Computed values

With hybrid DFT (HSE06), we obtain for the (110) surface of PbTe (space group Fm-3m) (9.0 Å film) a computed band gap of 1.30 eV. In experiments on bulk PbTe (Fm-3m), the band gap is 0.31 eV (direct).

With HSE06@PBE, we obtain for a sheet of CdCl2 (space group R-3m) (1 layer) a computed band gap of 5.24 eV. Experimentally, bulk CdCl2 (R-3m) has a band gap of 6.4 eV (single crystal, near-normal-incidence reflectance).

Calculations on the (110) B2 potassium iodide surface (slab thickness = 12.3 Å) with PBE0@PBE yield a computed band gap of 4.69 eV. As measured, bulk KI (B1 (NaCl-type), Fm-3m) has a band gap of 6.2 eV.

Calculations on monoclinic Al₂GaP₂As (space group Cm) with DFT (r2SCAN) yield a computed band gap of 1.78 eV.

Calculations on the (010) monoclinic ordered GeS₀.₂Te₀.₈ surface (space group Cm) (slab thickness = 6.2 Å) with HSE06@PBE yield a computed band gap of 1.08 eV.

With HSE06@PBE, we obtain for zinc-blende AlAs (space group F-43m) a computed band gap of 2.09 eV. As measured, it has a band gap of 2.2 eV (0 K).

Calculations on the (001) surface plane of tetragonal Ti₂VN₃ (titanium vanadium nitride) (space group I4/mmm) (slab thickness = 6.3 Å) with DFT-PBEsol yield a computed band gap of 0.00 eV.

Calculations on beta-GaAlO₃ (space group C2/m) with HSE06@PBE yield a computed band gap of 4.76 eV. Experiment gives GaAlO3 (alloy, R-3c) a band gap of 6.45 eV (film, XPS energy-loss onset).

Calculations on the (100) surface of Nb2CrMnP2 (space group Pmn21) (3.5 Å film) with DFT-PBEsol yield a computed band gap of 0.00 eV.

With hybrid DFT (HSE06), we obtain for the (110) cubic calcium dihydride surface (space group Fm3̄m) (slab thickness = 11.4 Å) a computed band gap of 1.75 eV.

Calculations on monoclinic KTl₂Bi₃S₆ (potassium thallium bismuth sulfide) (space group C2/m) with DFT (LDA) yield a computed band gap of 0.58 eV.

With DFT-PBEsol, we obtain for a (100) film of In (about 8 Å thick, with Sn for the outermost In) a computed band gap of 0.00 eV.